Simulation summary

C15 TaCo2 [Fd-3m] was studied in DFT-PBE, where its total magnetic moment per atom equals 0.21 μB/atom.

Within PET-OMat-S (machine-learned potential), Al2NP [P3m1] (remark: without LO-TO splitting) is found to have a top zone-centre optical mode of 626 cm^-1.

ordered Mg0.5Zn0.5O [P-4m2, tetragonal] was studied in optB88-vdW, where its orientationally averaged effective hole mass (harmonic average) equals 0.803 m_0.

Sb2Te3 [R-3m, rhombohedral] (under biaxial strain of -1% in the (0001) plane) was studied in PBE+D3(BJ), where its strain-induced change in total energy equals 1.448 meV atom⁻¹ and its average in-plane normal stress (+ tensile, − compressive) equals -0.749 GPa.

Within DFT-PBE, Fe4Co3Ni [Im-3m] (+2% uniaxial strain along [111]) is found to have a length of lattice vector a of 5.705 Å, a density ρ of 8.212 g/cm3, a mean distance to the closest neighbouring atom of 2.457 Å, a shortest Fe nearest-neighbour distance of 2.457 Å, a longest Fe–X distance (X = first-shell neighbor) of 2.510 Å and an average Poisson strain of -0.455 %.

WNbCSi [R3m, rhombohedral] was studied in DFT (LDA), where its electronic density of states near the Fermi level (within about 0.2 eV) equals 0.788 states/eV per atom and its ⟨v_F⟩ equals 3.855 10⁵ m/s.

Within DFT (LDA), ZnGeO2 [P4/nmm, tetragonal] is found to have an electronic density of states near the Fermi level (within about 0.2 eV) of 0.158 states/eV per atom.

HfZrO4 [P-4m2] (+3% uniaxial strain along [001]) was studied in PET-OMAD-S (machine-learned potential), where its average volume per atom equals 11.2 Å³ per atom.

Within DFT-PBE, MnP-type PdSi [Pnma] is found to have an electronic density of states near the Fermi level (within about 0.2 eV) of 0.256 states/eV per atom.

LiMnBi2 [P4/nmm, tetragonal] was studied in PW91 (remark: not the ground state), where its electronic density of states near the Fermi level (within about 0.2 eV) equals 0.709 states/eV per atom, its spin polarization around the Fermi energy equals -22.95 % and its highest spin moment of any atom equals 3.224 μB.

Within DFT-PBEsol, BaZrPCl [R3m, rhombohedral] is found to have an electronic density of states near the Fermi level (within about 0.2 eV) of 0.422 states/eV per atom and a ⟨v_F⟩ of 2.969 10⁵ m/s.

Within PBE+D3(BJ), Pd3TeSe5 [P3m1, trigonal] (cell parameters taken from Pt3TeSe5) is found to have an electronic density of states near the Fermi level (within about 0.2 eV) of 0.431 states/eV per atom.

NaTi2CAs [P4mm, tetragonal] was studied in MACE-MPA-0 (machine-learned potential), where its incompressibility equals 59 GPa.

Within DFT-PBEsol, an isolated sheet of CuO (cell parameters taken from SnO) is found to have a mean distance to the closest neighbouring atom of 1.822 Å, a thickness d from the bottommost to the topmost atom of 1.786 Å and a mean distance d_avg of the 3 nearest atoms from the Cu site of 1.846 Å.

GaAlNP [P3m1, trigonal] (under biaxial strain of +2% in the (0001) plane, other dimensions fixed) was studied in DFT-PBEsol (remark: without LO-TO splitting), where its top zone-centre optical mode equals 530 cm^-1.

Within DFT-PBE, Fe3NiB4 [Cm] (-1% uniaxial strain along [100]) is found to have a total magnetic moment per atom of 0.20 μB/atom.

Ag2In2Bi [Cm] was studied in DFT-PBEsol (remark: doubtful: the k-mesh, or the interpolation on it, may be too coarse), where its electronic density of states near the Fermi level (within about 0.2 eV) equals 0.383 states/eV per atom.

Within DFT (LDA), an isolated sheet of ZrSnTe4 is found to have an electronic density of states near the Fermi level (within about 0.2 eV) of 0.349 states/eV per atom and an average two-dimensional elastic modulus E_2D of 28.85 N/m.

ordered Zr0.25Ti0.75O2 [P2/m, monoclinic] was studied in DFT-r2SCAN, where its average volume per atom equals 11.0 Å³ per atom.

Within PET-MAD-S 1.6 (machine-learned potential), HfMo2N3 [C2/m, monoclinic] (ordered C2/m structure with 33% unlike-atom pairs) is found to have an E_f of -0.88 eV atom⁻¹.

When HfO2 (P21/c) is measured, the volume is 11.53 Å³/atom (diffraction). Within DFT-PBE, rutile HfO2 [P4_2/mnm, tetragonal] is found to have an average volume per atom of 12.7 Å³ per atom.

ScBi2GaO6 [R-3, rhombohedral] was studied in mBJ, where its orientationally averaged effective hole mass (harmonic average) equals 2.622 m_0.

Measurements on unstrained MgS (B1, Fm-3m) find a refractive index of 2.271 (at 589 nm). Measurements on unstrained MgS (rock salt, Fm-3m) find an electronic permittivity of 5.1. rock-salt MgS [Fm-3m, cubic] (under biaxial strain of -1% in the (001) plane) was studied in DFT-PBEsol, where its lowest q = 0 optical phonon frequency ν_opt (minus sign if imaginary) equals 227.4 cm^-1, its ε_∞ (isotropic average) equals 5.538, its mean long-wavelength refractive index equals 2.353 and its n_e − n_o equals 0.009.

Within DFT-PBEsol, LiBaP [P-62m, hexagonal] (remark: without LO-TO splitting) is found to have a top zone-centre optical mode of 289 cm^-1.

Within DFT (LDA), TiWMoNi [F-43m, cubic] is found to have an electronic density of states near the Fermi level (within about 0.2 eV) of 1.266 states/eV per atom and a ⟨v_F⟩ of 2.596 10⁵ m/s.

Within TPSS, SnZrS2Se2 [P3m1, trigonal] (remark: doubtful: it includes the strain energy of another functional's geometry) is found to have an E_f of -0.73 eV atom⁻¹.

Within DFT-PBEsol, ordered AlAs0.25Sb0.75 [R3m, rhombohedral] (under biaxial strain of +2% in the (0001) plane) is found to have an average volume per atom of 28.3 Å³ per atom.

Within optB88-vdW, an isolated sheet of SnPtS4 is found to have a conduction-band effective mass of 0.51 m_0.

CGeSi4 [Imm2] (-3% uniaxial strain along [100]) was studied in GFN1-xTB (tight binding), where its calculated E_g equals 0.00 eV.

Within DFT-PBE, FeAgSnSb [Pmn2_1, orthorhombic] is found to have a total magnetic moment per atom of 0.51 μB/atom.

Zn2SnO4 [Pbam] was studied in HSE06@PBE, where its calculated E_g equals 2.74 eV.

Within PET-OMat-S (machine-learned potential), Co3NiGeSi3 [R3] (+1% biaxial strain in the (0001) plane) is found to have a strain-induced change in total energy of 2.365 meV atom⁻¹ and an average in-plane normal stress (+ tensile, − compressive) of 3.279 GPa.